First-principles data

Crystal  Space group  System  Functional  Remark  Result  measured
Na4TlI5  I4/m  -  r²SCAN+rVV10  -  V/N 35.0 Å³/atom  -
trigonal Mn2TiBr6  P-31m, no. 162  double counting: following, kelvin: 600  PBEsol+DMFT at 600 K, paramagnetic  -  paramagnetic bandgap Eg calculated with DMFT 1.2 eV; largest long-lived local moment along one axis in paramagnetic DMFT 4.9 μ_B; highest DMFT-calculated instantaneous local moment along the quantization axis 4.87 μ_B  -
trigonal SrCu2S2  P-3m1, no. 164  -  hybrid DFT (HSE06)  -  theoretical band gap Eg 2.17 eV  -
orthorhombic Au2TlP2  Cmcm, no. 63  -  DFT (r2SCAN)  -  ρ_calc 10.31 g/cm^3; E_coh per atom 3.34 eV atom⁻¹; DOS at the Fermi level 0.29 per eV per atom  -
trigonal LaTiTaO6  P-31c, no. 163  -  DFT (PBE)  -  ΔHf -3.18 eV atom⁻¹  -
monoclinic Co5Ru3P4  Pm, no. 6  -  r²SCAN+rVV10  -  ρ_calc 8.85 g/cm^3; formation energy ΔEcp relative to the most competing phases 10 meV per atom; E_coh per atom 5.42 eV atom⁻¹; DOS at the Fermi level 0.47 per eV per atom  -
Cr2MoO6  P42/mnm  -  hybrid DFT (HSE06)  -  net magnetic moment μ 0.00 Bohr magnetons per atom  -
trigonal NaCr2O4  P-3, no. 147  -  DFT (r2SCAN)  -  ΔHf -2.26 eV atom⁻¹  -
KIrF6  P42/m  -  DFT (r2SCAN)  -  maximum on-site magnetic moment 0.91 μ_B; volume magnetization μ0M 0.00 T; FM stabilisation energy against the most favourable competing order -4 meV per magnetic atom  -
orthorhombic barium metaborate  Aea2, no. 41  -  DFT (r2SCAN)  -  ρ_calc 3.74 g/cm^3; formation energy ΔEcp relative to the most competing phases 12 meV per atom; E_coh per atom 6.57 eV atom⁻¹  BaB2O4 (R3c): density = 3.74 g/cm³
orthorhombic BaIrCd2  Cmcm, no. 63  -  DFT (r2SCAN)  -  ΔHf -0.23 eV atom⁻¹  -
cubic K2NaMoF6  Fm-3m, no. 225  -  hybrid DFT (HSE06)  -  theoretical minimum direct energy gap 4.41 eV  -
Mn3Ni2Al  P4/mmm  double counting: fixed, kelvin: 600  PBEsol+DMFT at 600 K with a fixed double counting  -  relative DMFT spectral weight of the magnetic ions at the poorer gap edge (taken as 0 for no gap or a gap set by a wide band) 0.0 %  -
trigonal Ba2YbF6  P-3m1, no. 164  -  DFT (PBE)  -  ΔHf -3.70 eV atom⁻¹  -
tetragonal Sr2Mn4SbP3  P4mm, no. 99  -  r²SCAN+rVV10  -  net magnetic moment μ 0.00 Bohr magnetons per atom  -
cubic BaSrZrSnO6  F-43m, no. 216  -  G0W0 with the Bethe-Salpeter equation (from r²SCAN)  only a ceiling  theoretical exciton binding energy Eb accounted for in the optical band gap 0.64 eV  -
K2Sm3H3S4  P-3m1  -  hybrid DFT (HSE06)  4f levels left out  theoretical minimum direct energy gap 2.73 eV  -
rhombohedral Gd4Co3Al5  R-3m, no. 166  -  DFT (r2SCAN)  -  maximum on-site magnetic moment 7.38 μ_B; volume magnetization μ0M 0.00 T; magnitude of the spin polarization at the Fermi level 0.0 %  -
trigonal CsAu3P2H2  P-3m1, no. 164  -  hybrid DFT (HSE06)  -  theoretical minimum direct energy gap 2.68 eV  -
cubic GaV4S8  F-43m, no. 216  -  DFT (r2SCAN)  -  ΔHf -1.14 eV atom⁻¹  -
orthorhombic HgPt(CN)2  Immm, no. 71  -  r²SCAN+D4  -  V/N 15.3 Å³/atom  -
orthorhombic CaIr2B2  Fddd, no. 70  -  DFT (PBE)  -  ΔHf -0.68 eV atom⁻¹  -
tetragonal manganese monoselenide  P4/nmm, no. 129  double counting: following, kelvin: 600  PBEsol+DMFT at 600 K  -  relative DMFT spectral weight of the magnetic ions at the poorer gap edge (taken as 0 for no gap or a gap set by a wide band) 0.0 %  -
orthorhombic dicesium telluride  Cmcm, no. 63  -  DFT (r2SCAN)  -  ΔHf -1.15 eV atom⁻¹  Cs2Te (Pnma): formation enthalpy = -363 kJ/mol (at 298.15 K, by solution calorimetry)